Measurements on unstrained V3Au (Pm-3m) find a volume of 15.57 Å³/atom (diffraction). Within PBEsol, A15 V₃Au (Pm-3n) (-1.2% (001) biaxial strain) is found to have a volume of 13.7 Å³ per atom.
ilmenite-type zinc metatitanate (R-3) (+2.25% [0001] uniaxial strain) was studied in rigid-ion Morse (force field), where its volume equals 10.5 Å³ per atom.